Simulation summary

According to DFT-LDA, diamond-cubic Ge in Fd-3m has a V/N of 21.9 Å3/atom. As measured, it has a volume of 22.64 Å³/atom (298 K, diffraction).
According to GGA-PBEsol, BaAg2ZrTe4 in Cmm2, No. 35 has a V/N of 32.7 Å3/atom.
At the GGA-PBEsol level, Sn2ZrTiO6 in R3m, No. 160 shows a V/N of 13.3 Å3/atom.
According to PBE+D3(BJ), TiSn2S3Se3 in P3m1 (+1.6% biaxial strain in the (0001) plane) has a V/N of 23.0 Å3/atom.